With HSE06, we obtain for BaMg2F6 in Fm-3m a calculated electronic band gap of 9.59 eV.

Calculations on CsHgCl₃ in P4/mbm with DD-r2SCANH with spin-orbit coupling yield a calculated electronic band gap of 2.21 eV.

When OsB2 (Pmmn) is measured, the band gap is 0 eV (a metal, no gap). Calculations on OsB2 in P63/mmc with HSE06+D3 yield a calculated electronic band gap of 0.00 eV.

Calculations on RbTl₃Br₄ in Pm3̄m with an optimally tuned hybrid with spin-orbit coupling yield a calculated electronic band gap of 3.47 eV.